Calculations on hexagonal Li3P in P63/mmc with DFT (r2SCAN) yield a hole eff. mass (directional harmonic avg.) of 0.672 m_e.

Calculations on Pd2CuSb in P3m1 with PET-OMat-S (machine-learned potential) yield a heat of formation of 0.06 eV per atom.

Experimentally, CdTe (F-43m) has a highest zone-centre phonon of 141 cm⁻¹ (Raman scattering). With DFT-PBEsol, we obtain for zinc-blende cadmium telluride (remark: without LO-TO splitting) a highest phonon wavenumber at q = 0 (without LO–TO splitting) of 142 1/cm.

In the lab, unstrained CaSe (Fm-3m) shows a smallest direct gap of 4.9 eV (at an unstated temperature). Calculations on B1 calcium selenide (-1.2% biaxial strain in the (001) plane) with hybrid DFT (HSE06) yield a calculated direct gap E$_g$,dir of 4.019 eV.

Calculations on FeSi-type RuSi in P213 with DFT-PBEsol yield a cell volume per atom of 12.9 Å³ per atom.

With optB88-vdW, we obtain for GaAlN$_2$ in P3m1, trigonal a cell volume per atom of 11.2 Å³ per atom.

Calculations on TaC$_2$ in P6/mmm, hexagonal with DFT (r2SCAN) yield a (ρλ)_ab of 4.741 10⁻¹⁶ Ω m² and a (ρλ)_c of 4.447 10⁻¹⁶ Ω m².

In the lab, BaAlGeH (P3m1) shows a volume of 21.32 Å³/atom (300 K, diffraction). With PET-OMAD-S (machine-learned potential), we obtain for BaAlGeH in P3m1, trigonal a cell volume per atom of 20.8 Å³ per atom.

Calculations on 1T-lithium titanium disulfide in P$\bar{3}$m1, trigonal (-0.8% biaxial strain in the (11-20) plane) with DFT (r2SCAN) yield a density of electronic states g(E) within roughly 0.2 eV on either side of the Fermi level of 0.530 states/eV per atom, an average band velocity magnitude at E$_F$ of 3.608 10⁵ m/s, an unscreened plasma energy averaged over polarisation directions of 3.762 eV, an orientation-averaged ρλ product of 14.65 10⁻¹⁶ Ω m², an E$_{strain}$ of 0.989 meV per atom and an average in-plane stress (tensile positive) of -1.286 GPa.

With DFT-PBEsol, we obtain for Ti$_2$Mg in P6$_3$/mmc, hexagonal a heat of formation of 0.30 eV per atom.

Calculations on Al in I41/amd with DFT (r2SCAN) yield a density of electronic states g(E) within roughly 0.2 eV on either side of the Fermi level of 0.462 states/eV per atom and an average band velocity magnitude at E$_F$ of 14.62 10⁵ m/s.

Calculations on ZrCoAs in F-43m with DFT (LDA) yield a hole eff. mass (directional harmonic avg.) of 1.196 m_e, a modulus of rigidity (Hill average) of 93.30 GPa, an isotropic Young's modulus in the Voigt–Reuss–Hill (VRH) scheme of 238.2 GPa, a C$_{11}$ of 315.1 GPa and a C$_{12}$ of 108.8 GPa.

With DFT-PBEsol, we obtain for rock-salt lithium chloride an electron band mass of 0.46 m_e.

Calculations on AuCu3-type YIn$_3$ (-1.5% biaxial strain in the (001) plane) with DFT-PBEsol yield a (ρλ)_c of 11.96 10⁻¹⁶ Ω m², an E$_{strain}$ of 4.780 meV per atom and an average in-plane stress (tensile positive) of -2.071 GPa.

With DFT-PBEsol, we obtain for potarite (PdHg) an incompressibility of 146 GPa.

In experiments on unstrained BP (F-43m), the volume is 11.68 Å³/atom (diffraction). With GFN1-xTB (tight binding), we obtain for zinc-blende boron phosphide in F$\bar{4}$3m, cubic (-1% uniaxial strain along [111]) a cell volume per atom of 11.9 Å³ per atom.

Calculations on CaYGeH in P$\bar{6}$m2, hexagonal with DFT (r2SCAN) yield a density of electronic states g(E) within roughly 0.2 eV on either side of the Fermi level of 0.090 states/eV per atom.

Calculations on HfNbC$_2$ in P4/mmm, tetragonal with DFT-PBEsol yield a ρ(300 K) of 18.5 μΩ-cm.

When CdSe (P63mc) is measured, the Poisson's ratio is 0.37, the longitudinal speed of sound is 3.86 km/s (single crystal, 300 K, piezoelectrically active mode), the transverse speed of sound is 1.59 km/s and the Debye temperature is 181 K. Calculations on zinc-blende cadmium selenide with DFT-PBEsol yield a C$_{44}$ of 22.42 GPa, a Voigt-Reuss-Hill Poisson ratio ν$_{VRH}$ of 0.366, a longitudinal sound velocity v$_l$ (polycrystalline) of 3.593 km s⁻¹, an aggregate shear-wave velocity V$_S$ of 1.652 km s⁻¹ and a θ$_D$ from elastic constants of 182.0 K.

With DFT-PBEsol, we obtain for BeZnS$_2$ in P3m1, trigonal (-3% biaxial strain in the (0001) plane) a lattice strain Δd/d$_0$ of the (0001) planes of 1.470 %.

With r2SCAN+D3(BJ), we obtain for ScP$_2$ in P6/mmm, hexagonal a calculated electronic band gap of 0.00 eV.

With DFT-PBEsol, we obtain for NiCoSi$_2$ in P4/mmm, tetragonal a heat of formation of -0.46 eV per atom.

As measured, SiC (P63mc) has a band gap of 3.2 eV (2H). Calculations on 2H-silicon carbide in P6$_3$mc, hexagonal with GW (G₀W₀@PBEsol) yield a calculated electronic band gap of 3.14 eV.

Calculations on NaCdSi in P4/nmm, tetragonal with DFT-PBEsol yield a lowest Γ-point phonon frequency excluding acoustic modes (imaginary reported as negative) of 84.18 1/cm, a phonon-induced electrical resistivity parallel to the basal plane at room temperature of 12.43 μΩ-cm, a phonon-limited resistivity along the c axis at room temperature of 51.16 μΩ-cm, a λ$_e$-ph of 0.316 and an electronic mean free path at room temperature of 11.22 nm.